Simulation summary

orthorhombic V₂WSi₆ (C222, #21); DFT (PBEsol); ΔHf -0.5 eV atom⁻¹
orthorhombic Li₂CdSiSe₂Te₂ (Fmm2, #42); PET-MAD-S 1.6+D3(BJ) (machine-learned potential); V/N 26 A^3/atom
orthorhombic CaSnS₃ (Pnma, #62); DFT (PBEsol); calculated lowest direct bandgap 0.863 eV [observed: CaSnS3 (orthorhombic, Pnma): band gap = 1.72 eV (film)]
orthorhombic Ta₂FeCoNi₄ (Cmmm, #65); PET-OMat-S (machine-learned potential) (remark: without LO-TO splitting); maximum zone-center phonon frequency (no LO-TO splitting) 254 1/cm
hexagonal Hf₅ZrO₆ (P6̄, #174); MACE-MPA-0 (machine-learned potential); polycrystalline shear modulus in the Voigt-Reuss-Hill approximation 48.15 GPa; Hill-averaged Young's modulus 131.8 GPa; maximum zone-centre vibrational frequency of the computational cell 476.5 1/cm; formation energy referenced to the P6̄2m phases of ZrO and HfO -0.265 meV per atom; Poisson's ratio (Hill) 0.369; polycrystalline P-wave velocity 4.457 km s⁻¹
monoclinic Rb₄HIBr₂ (P2/m, #10); optB88-vdW (remark: without LO-TO splitting); maximum zone-center phonon frequency (no LO-TO splitting) 413 1/cm
cubic RhCu₂ (Fd3̄m, #227); HSE06 hybrid DFT; ΔHf 0.1 eV atom⁻¹
LaAlSe2 (P21/m); r2SCAN meta-GGA; ΔHf -1.5 eV atom⁻¹
monoclinic Zn₂Sn₂P₃Sb (C2, #5); SevenNet-0 (machine-learned potential); ΔHf -0.2 eV atom⁻¹
monoclinic LiO₈ (Cm, #8), at 1.5 GPa; r2SCAN meta-GGA (remark: without LO-TO splitting); maximum zone-center phonon frequency (no LO-TO splitting) 1544 1/cm
Pd2PtSn (P4/mmm), -4.5% biaxial strain in the (001) plane, other dimensions held; HSE06 hybrid DFT (remark: doubtful: the average over energy may be far from the value at the Fermi level itself, and can even change the other way); density of electronic states g(E) within roughly 0.2 eV on either side of the Fermi level 0.222 states/eV per atom
Pb3SnSTe3 (R3m); r2SCAN+rVV10; V/N 31 A^3/atom
MgCd3Se4 (C2/m); PET-OMat-S (machine-learned potential) (remark: without LO-TO splitting); maximum zone-center phonon frequency (no LO-TO splitting) 207 1/cm
orthorhombic Pb₂Se₃S (Fmm2, #42); BEEF-vdW; V/N 28 A^3/atom
trigonal Sn₂Cd₄SeTe₅ (P3m1, #156), same cell size and shape as Sn₂Ge₄SeTe₅; TASK (remark: doubtful); density of electronic states g(E) within roughly 0.4 eV on either side of the Fermi level 0.122 states/eV per atom
cubic HgTe (F4̄3m, #216), at 2 GPa; DFT (PBEsol) (remark: without LO-TO splitting); maximum zone-center phonon frequency (no LO-TO splitting) 121 1/cm [observed: HgTe (zinc blende, F-43m): highest zone-centre phonon = 116 cm⁻¹ (film, 1.5 K, resonant Raman scattering)]
trigonal SnPtS₂Se₂ (P3m1, #156); HSE06+D3(BJ) (remark: doubtful: it includes the strain energy of another functional's geometry); ΔHf -0.5 eV atom⁻¹
tetragonal In₃Al₂P₅ (I4̄m2, #119); r2SCAN+D4; directional harmonic mean hole mass ⟨1/mh*⟩⁻¹ 0.275 m_e
monoclinic Na₂LuScSeS₃ (Pm, #6); r2SCAN+SOC; V/N 22 A^3/atom
hexagonal HfPdGa (P6̄m2, #187); r2SCAN+SOC; density of electronic states g(E) within roughly 0.4 eV on either side of the Fermi level 0.644 states/eV per atom
tetragonal Ba₂SrInN (P4/mmm, #123); r2SCAN meta-GGA (remark: doubtful: two programs disagree under PBEsol); lattice constant a 5.628 Å
In2Al2AsSb3 (Pmm2), on the lattice of In2Ga2AsSb3; evGW0@r2SCAN; calculated lowest direct bandgap 1.142 eV
orthorhombic Co₄ZrTaSi₄ (Cmmm, #65), (001) plane strained biaxially by -0.8%; PET-MAD-S 1.6 (machine-learned potential); strain energy Es 2.167 meV per atom; mean biaxial stress (tension positive) -3.403 GPa
orthorhombic Ta₂Ni₂Ga (Cmmm, #65); DFT (PBEsol); min. optical phonon freq. at Γ (imag. as negative) 69.09 1/cm; λ 0.464; electron mean free path at 300 K 4.825 nm